Calculated properties

CaMn2O4 (space group Pbcm) by AM05 → longitudinal velocity of sound 6.35 km s⁻¹, transverse sound velocity v_t 3.74 km s⁻¹, Debye temperature (Θ_D) 554 K
tolbachite (cupric chloride) by r2SCAN meta-GGA → cell parameter a 6.972 angstrom, b-axis lattice constant 3.295 angstrom, unit-cell parameter c 6.844 angstrom, beta 119.22 ° [experiment: a = 6.897, b = 3.296, c = 6.816 Å (monoclinic layered, 293 K, x-ray powder diffraction, on the paper's own axes)]
type-I clathrate Ba4Cu3Ge20 by r2SCAN meta-GGA → cell parameter a 10.688 angstrom [experiment: a = 10.676 Å (diffraction)]
α-VIr (space group Cmmm) by revPBE → spin magnetic moment of V 0.00 Bohr magnetons